Simulation summary

K2NiF4-type C2S (#139) / DFT (r2SCAN) / depth of the hole polaron level 1.49 eV / self-trapping energy for holes 0.425 eV
AuSn₁₅Te₁₆ (#160) / r2SCAN+rVV10 / enthalpy of formation -0.25 eV per atom
colquiriite-type lithium strontium aluminum fluoride / DFT (r2SCAN) / density ρ 3.43 g/cm3 / ΔE vs. competing phases -2 meV atom⁻¹ / E_coh per atom 5.23 eV per atom [measured: density = 3.45 g/cm³ (trigonal, 300 K)]
PN9S (P21/c) / r2SCAN+rVV10 / depth of the hole polaron level 1.53 eV / self-trapping energy for holes 0.594 eV
BaSb2O(BO3)2 (P63/m) / r2SCAN+rVV10 / bulk modulus B0 55 GPa
Ag2CdSiS4 (Pc) / DD-r2SCANH with spin-orbit coupling / theoretical E_gap 3.00 eV [measured: Ag2CdSiS4 (Pmn21): band gap = 2.56 eV (powder, diffuse reflectance)]
NaLaCuTe₄ (#129), (001) slab / r2SCAN+rVV10 / surface energy per unit area 0.27 J/m2
Ni13Pd2 (P-1), interstitial H / DFT (r2SCAN) / interstitial hydrogen binding energy -0.06 eV / V(host + one H atom) − V(host) 2.0 Å³ / net spin moment change of the simulation cell after inserting one hydrogen atom -0.56 μ_B / net magnetic moment reduction caused by one added H atom 0.56 μ_B